Computed values

Formula & Space group & Case & Theory & Result & measured \\
\hline
Hg₄ZnSeTe₄(112̄0) surface & R3m & 4.5 Å film & r2SCAN meta-GGA & computed band-gap energy 1.7 eV & - \\
Ta₃NbC₂S₄ & - & atomically thin sheet & DFT (PBEsol) & D(E) averaged from about 0.4 eV below to about 0.4 eV above EF 0.255 states/eV per atom; mixing enthalpy ΔH_mix with respect to Nb₂CS₂ and Ta₂CS₂ in the same 2D structure -1.988 meV/atom & - \\
orthorhombic MnP & Pnma & - & DFT (PBE) & D(E) averaged from about 0.2 eV below to about 0.2 eV above EF 0.516 states/eV per atom; spin polarisation near the Fermi level -49.24 %; maximum site-projected spin moment 1.478 μ_B & ordered moment 1.3 μB (for Mn) \\
zinc-blende germanium carbide & F4̄3m & P replacing Ge, 1 in 16 & DFT (PBEsol) & substitutional energy 0.7 eV & - \\
PtAu & P4/mmm & - & CHGNet 0.3.0 (machine-learned potential) & volume 17 Å³ per atom & - \\
GeSi₃ & R3̄ & Sb replacing Ge, 1 in 8 & GFN1-xTB (tight binding) & D(E) averaged from about 0.4 eV below to about 0.4 eV above EF 0.231 states/eV per atom & - \\
indium(I) chloride & Cmcm & - & rVV10 & cell parameter a 4.299 Å; unit cell dimension b 12.25 Å; lattice constant c 4.502 Å & - \\
CdBiO₂Cl & P2₁/m & - & PBE+D3(BJ) & formation energy per atom -1.3 eV atom⁻¹ & - \\
PtSi₄(101) surface & P4/nbm & 7.3 Å film & BLYP & work function φ 4.1 eV & - \\
ZrSn₂(010) surface & Fddd & 12.1 Å film & DFT (PBE) & γ_surf 1.1 J/m² & - \\
Hf₃SSe₂Te₃ & Cm & atomically thin sheet, 2 layers & PBE+D3(BJ) & energy of cleavage 0.5 J/m² & - \\
magnesium silicon nitride & R3̄m & Au replacing Mg, 1 in 7 & DFT (PBEsol) & substitutional energy 6.7 eV & - \\
YSc3In2P2N4 & C2/m & - & MACE-MPA-0 (machine-learned potential) & formation energy per atom -0.9 eV atom⁻¹ & - \\
Mg₂ZnSTe₂ & P3m1 & - & DFT (PBE) & cell parameter a 4.335 Å; lattice constant c 10.77 Å; ρ 3.801 g/cm^3; mean nearest-neighbor separation 2.603 Å; shortest interatomic distance 2.449 Å & - \\
La₃ScIn₂(101̄0) surface & P3̄m1 & 14.4 Å film & DFT (PBE) & work function φ 3.3 eV & - \\
SrPd₂BiP & I4mm & - & MACE-MPA-0 (machine-learned potential) & lowest zone-centre optic mode frequency (negative when imaginary) -55.95 cm⁻¹ & - \\
B2 cesium bromide & - & Se replacing Br, 1 in 16 & DFT (PBEsol) & total magnetization of the cell 1 μ_B; maximum site-projected spin moment 0.336 μ_B & - \\
beta-H₂NiO₂ & - & - & rev-vdW-DF2 & volume 8 Å³ per atom & volume 7.80 Å³/atom (293 K, diffraction) \\
tantalum hemicarbide(112̄0) surface & R3̄m & 7.7 Å film & r²SCAN+SOC & D(E) averaged from about 0.2 eV below to about 0.2 eV above EF 0.747 states/eV per atom & - \\
GeSb2Se4 & R-3m & (10-11) surface, 3.5 Å film & DFT (PBE) & γ_surf 0.2 J/m² & - \\
NaLi₂TlTe₃ & P4/mmm & - & MACE-MPA-0 (machine-learned potential) & bulk modulus K 25 GPa & - \\
tetragonal BaO2 & I4/mmm & (001) surface, 10.3 Å film & r²SCAN+rVV10 & γ_surf 0.5 J/m² & - \\
In₄Ga₃AlN₈ & P4̄ & neutral Al-on-In antisite (site 1 of 3), 32-atom cell & DFT (PBE) & average outward movement of the atoms coordinating the defect site -0.216 Å; max. displacement of host atoms 0.218 Å & - \\
Fe₃Co₂Ni₇ & P2/m & - & DFT (PBEsol) & formation energy per atom -0.1 eV atom⁻¹ & - \\